Simulation summary

Experiment gives O2Zr (Pca21) a volume of 11.28 Å³/atom (diffraction). According to PET-MAD-S 1.6 (machine-learned potential), O2Zr in Pca21, no. 29 has a volume per atom of 11.4 Å³/atom.